First-principles data

| crystal | space group | case | theory | remark | result | experimental value |
|---|---|---|---|---|---|---|
| BAlAsSb | R3m, #160 | - | PBE+D3 | without LO-TO splitting | highest Γ-point phonon frequency 590 cm-1 | - |
| ordered Ga0.75Al0.25Sb | Pm, #6 | - | PET-OMat-S (machine-learned potential) | - | volume 30.1 Å³/atom | - |
| O1-NiO2 | P-3m1 | +1% biaxial strain in the (0001) plane | GW (G₀W₀@PBE) | - | calculated E_g (direct) 1.690 eV | - |
| ZrTiPd2Sn2 | P-4m2, #115 | - | GW (G₀W₀@PBE) | - | calculated VBM–CBM gap 0.58 eV | - |
| PbTiO3 | Pm-3m | on the lattice of PbZrO3 | GW (G₀W₀@PBE) | - | calculated VBM–CBM gap 2.57 eV | - |
| Pd3P | Pnma | - | DFT (LDA) | - | mean density of states in a window of roughly ±0.4 eV centred on E_F 0.388 states/eV per atom | - |
| BaAg2ZrTe4 | Cmm2, #35 | - | HSE06@PBE | - | calculated VBM–CBM gap 1.93 eV | - |
| SnSb2Te4 | - | sheet, +3% uniaxial strain in its plane, at right angles to a shortest lattice vector | DFT (LDA) | - | calculated VBM–CBM gap 0.37 eV | - |
| Pb2ZrTiO6 | P4mm | -1.2% biaxial strain in the (110) plane | PET-MAD-S 1.6+D3(BJ) (machine-learned potential) | - | volume 13.4 Å³/atom | - |
| ZrN (zirconium nitride) | P63/mmc, #194 | - | DFT (r2SCAN) | - | mean density of states in a window of roughly ±0.2 eV centred on E_F 0.263 states/eV per atom | - |
| HfSi2O6 | C222, #21 | ε_[010] = -2%, uniaxial | DFT-PBE | doubtful | orientationally averaged effective hole mass (harmonic average) 2.361 m₀ | - |
| InMnO3 | P63/mmc, #194 | -2.4% equibiaxial strain in (0001) | DFT-PBEsol | not the ground state | net spin moment 0.72 μB per atom | - |
| NaH6SO6F | R3, #146 | - | SevenNet-0 (machine-learned potential) | - | bulk modulus 46 GPa | - |
| Pb2SSe | C2/m | +2% biaxial strain in the (001) plane | DFT (r2SCAN) | - | volume 28.8 Å³/atom | - |
| B2NP | Cm, #8 | -0.75% equibiaxial strain in (001) | HSE06@PBE | - | calculated VBM–CBM gap 1.52 eV | - |
| HfNbTi2Si4 | Pmmm | -0.8% biaxial strain in the (100) plane | PET-OMat-S (machine-learned potential) | - | strain energy 0.981 meV/atom; mean biaxial stress (tension positive) -1.275 GPa | - |
| ordered Ba0.5Sr0.5O | R-3m, #166 | -3.6% (11-20) biaxial strain, out-of-plane dimension fixed | BLYP | - | calculated VBM–CBM gap 2.41 eV | - |
| Ge3Si7 | R3m | - | PET-OMAD-S (machine-learned potential) | - | minimum optical phonon frequency ω_min at the Γ point (imaginary modes negative) 52.75 cm-1 | - |
| ordered Ge0.25Si0.75 | Pmn21, #31 | -1.5% equibiaxial strain in (001) | HSE06@PBE | doubtful: the k-points may have missed a band edge, or a crossing of bands | calculated VBM–CBM gap 1.02 eV | - |
| AuSe (gold monoselenide) | P63/mmc, #194 | - | PBE+D4 | - | mean density of states in a window of roughly ±0.2 eV centred on E_F 0.640 states/eV per atom; relative energy E_rel vs. the C2/m (form 1) polymorph 173.4 meV/atom | - |
| LiCrS2 | C2/m | -0.5% uniaxial strain along [001] | DFT (r2SCAN) | - | net spin moment 0.00 μB per atom | - |
| PtSiCSn | P3m1 | at 6 GPa | DFT-PBE | - | mean density of states in a window of roughly ±0.2 eV centred on E_F 0.329 states/eV per atom | - |
| CuInO3 | R3m | -2.4% uniaxial strain along [0001] | DFT-PBEsol | - | mean transverse normal strain 0.936 % | - |
| Mo3ReS5Se3 | P3m1 | +1.6% biaxial strain in the (0001) plane | hybrid DFT (HSE06) | doubtful: the k-mesh, or the interpolation on it, may be too coarse | maximum site-projected spin moment 0.602 μB | - |
| TaNbO5 | C2/m | -1.2% uniaxial strain along [010] | DFT-PBEsol | - | orientationally averaged effective hole mass (harmonic average) 1.906 m₀; strain energy 3.311 meV/atom; tension-positive uniaxial stress -5.457 GPa | - |
| ordered Sn0.4Ge0.3Si0.3 | Imm2, #44 | - | DFT-PBE | - | calculated VBM–CBM gap 0.00 eV | - |
| ordered Ti0.5Zr0.5C | P4/mmm, #123 | - | rev-vdW-DF2 | - | bulk modulus 235 GPa | - |
| W3S5Te | - | ultrathin sheet | hybrid DFT (HSE06) | doubtful | valence band maximum below the vacuum level 5.46 eV | - |
| chalcopyrite copper gallium telluride | - | lattice parameters set to CuAlTe2 values | DFT-PBE | - | calculated E_g (direct) 0.191 eV | CuGaTe2 (I-42d): band gap 1.24 eV (300 K, p-type) |
| ordered MoTe1.5S0.5 | - | ultrathin sheet | DFT (LDA) | - | minimum optical phonon frequency ω_min at the Γ point (imaginary modes negative) 89.19 cm-1 | - |
| HfSiC2 | P63mc, #186 | - | HSE06@PBE | - | calculated E_g (direct) 1.845 eV | - |
| Ni3Fe | R-3m, #166 | +0.5% equibiaxial strain in (11-20) | PET-OMat-S (machine-learned potential) | - | volume 11.0 Å³/atom | unstrained Ni3Fe (Pm-3m): volume 11.14 Å³/atom (diffraction) |